Calculated properties

crystal & space group & system & method & remark & result & lab value \\
\hline
Co2Pt2Ni3 & Cm & - & BEEF-vdW & - & total magnetic moment per atom 0.91 μB per atom & - \\
Y2PbC & P63/mmc & - & HSE06 & - & frequency of the lowest Γ-point optical mode (negative values denote imaginary frequencies) 41.07 cm-1 & - \\
VCo2PdN & P4/mmm & - & PET-OMat-S (machine-learned potential) & - & c44 76.70 GPa; ν_VRH 0.291; longitudinal sound velocity v_l (polycrystalline) 6.015 km s⁻¹; polycrystalline shear wave velocity 3.265 km s⁻¹; elastic Debye temperature θ_D 483.9 K & - \\
LaRu4Sb12 & Im-3 & +0.75% [001] uniaxial strain & PET-OMAD-S (machine-learned potential) & - & cell volume per atom 23.5 A^3/atom & - \\
Ga4AsTe3 & Cmmm & - & PET-OMAD-S (machine-learned potential) & - & cell volume per atom 22.9 A^3/atom & - \\
HgZnSeTe & P1 & P1 atomic arrangement with 58% mixed pairs & HSE06 & - & ρ_calc 6.765 g/cm^3; mean nearest-neighbor separation 2.579 Å; length of lattice vector a 7.505 Å; cell parameter along the b axis 7.545 Å; lattice parameter c 8.691 Å & - \\
PtCoO2 & R-3m & - & LDA & - & computed bandgap energy 0.00 eV & band gap = 0 eV (delafossite 3R, metallic, no gap) \\
W2SeTe3 & Pm & - & r²SCAN+D3(BJ) & - & length of lattice vector a 6.257 Å; cell parameter along the b axis 3.431 Å; lattice parameter c 7.068 Å; ρ_calc 9.079 g/cm^3; mean nearest-neighbor separation 2.652 Å; β angle of the conventional unit cell 90.92 deg & - \\
Co2PtCu4Al3 & P3m1 & - & r2SCAN & - & electronic density of states near the Fermi level (within about 0.2 eV) 0.455 states/eV per atom; spin polarization near the Fermi level -21.81 %; maximum spin magnetic moment on a single atom 1.803 Bohr magnetons & - \\
C38H22 & P2_1/c & pressure: 1 GPa & rVV10 & - & frequency of the lowest Γ-point optical mode (negative values denote imaginary frequencies) 35.77 cm-1 & - \\
Be4OsGe & F-43m & - & SCAN & - & computed bandgap energy 0.00 eV & - \\
Pb2SnSiSb4 & I-4 & - & HSE06 & - & computed bandgap energy 0.00 eV & - \\
CoSe2 (cobalt diselenide) & C2/m & pressure: 6 GPa & r2SCAN & - & electronic density of states near the Fermi level (within about 0.2 eV) 0.272 states/eV per atom & - \\
MnFe4Co2Ni & I4/mmm & - & r2SCAN & without LO-TO splitting & highest-frequency Γ mode without LO–TO splitting 334 cm-1 & - \\
Sc4CoCu3 & P4/mmm & - & PBEsol+DMFT & - & maximum dynamically screened moment of a d shell in the paramagnetic state 0.312 Bohr magnetons; max. d-shell μ_inst 1.424 Bohr magnetons; quasiparticle mass renormalisation 1.193 & - \\
Fe3Ge & Pm-3m & biaxial ε_∥ = +3%, (001) plane & LDA & - & total magnetic moment per atom 1.58 μB per atom & unstrained Fe3Ge (cubic L1_2 (ε1), Pm-3m): saturation moment per atom = 1.65 μB (0 K) \\
RuCo2Ni2Si10 & R3m & biaxial ε_∥ = -1.2%, (0001) plane & r2SCAN & - & out-of-plane strain normal to (0001) 0.816 % & - \\
TiSiGe & P2/c & -4.5% biaxial strain in the (010) plane, other dimensions held & PBEsol & - & electronic density of states near the Fermi level (within about 0.4 eV) 0.359 states/eV per atom; strain energy 70.96 meV/atom; mean biaxial stress (tension positive) -19.35 GPa & - \\
HfTaSiGe & P2_1/m & - & PET-OMat-S (machine-learned potential) & - & frequency of the lowest Γ-point optical mode (negative values denote imaginary frequencies) 86.81 cm-1 & - \\
Rb2AgCrI6 & P-3m1 & alternating spin-up and spin-down (10-11) planes & r2SCAN & - & maximum spin magnetic moment on a single atom 3.233 Bohr magnetons; total energy with respect to the ferromagnetically initialized calculation -4.73 meV per Cr atom & - \\
TiCu2Al & P63/mmc & -0.75% biaxial strain in the (0001) plane & HSE06 & - & electronic density of states near the Fermi level (within about 0.2 eV) 0.253 states/eV per atom & - \\
MoPtCo & Cmmm & - & SevenNet-l3i5 (machine-learned potential) & - & bulk modulus 230 GPa & - \\
C14H12N2O4 & P-1 & pressure: 6 GPa & PBEsol+D3(BJ) & doubtful & hole eff. mass (directional harmonic avg.) 5.253 m0 & - \\
ZnCl2 (zinc chloride) & - & nanosheet & PBEsol & - & length of lattice vector a 3.514 Å; mean nearest-neighbor separation 2.444 Å; separation of the outermost nuclei along the surface normal 2.726 Å; distance from chlorine to the closest atom in its first coordination shell 2.444 Å; longest Cl bond length in the first coordination shell 2.444 Å & - \\
Ta2Ir5Co & Amm2 & - & rSCAN & doubtful: it includes the strain energy of another functional's geometry & formation energy -0.62 eV atom⁻¹ & - \\
LaNiO6I & P312 & - & HISS & without LO-TO splitting & highest-frequency Γ mode without LO–TO splitting 796 cm-1 & - \\
Ca4Ga6O12S & I-43m & - & HSE06 & - & strong-absorption edge at α = 10 × 10⁴ cm⁻¹ 5.470 eV; reflectivity at 589 nm 6.793 %; index of refraction at 589 nm 1.705; extinction coefficient κ (λ = 589 nm) 0.000; index of refraction at 193 nm 2.123; extinction coefficient κ (λ = 193 nm) 0.342 & - \\
Mg3Hg2Se5 & I-4m2 & biaxial ε_∥ = -0.75%, (001) plane & MACE-MPA-0 (machine-learned potential) & - & cell volume per atom 28.6 A^3/atom & - \\
TaMnNi5Rh & Pmmm & -1.6% [010] uniaxial strain & r2SCAN & - & electronic density of states near the Fermi level (within about 0.2 eV) 0.648 states/eV per atom; spin polarization near the Fermi level -37.99 %; maximum spin magnetic moment on a single atom 3.802 Bohr magnetons; strain energy 2.891 meV/atom; applied uniaxial stress (σ > 0 for tension) -4.942 GPa & - \\
Ca2Ag3Ga & R-3m & - & BEEF-vdW & - & electronic density of states near the Fermi level (within about 0.2 eV) 0.563 states/eV per atom & - \\
MnFe3Ni12 & P4/mmm & - & MEAM (force field) & - & cell volume per atom 11.2 A^3/atom & - \\
ZrRuFeSi & F-43m & - & HSE06 & - & computed minimum direct band gap 1.700 eV & - \\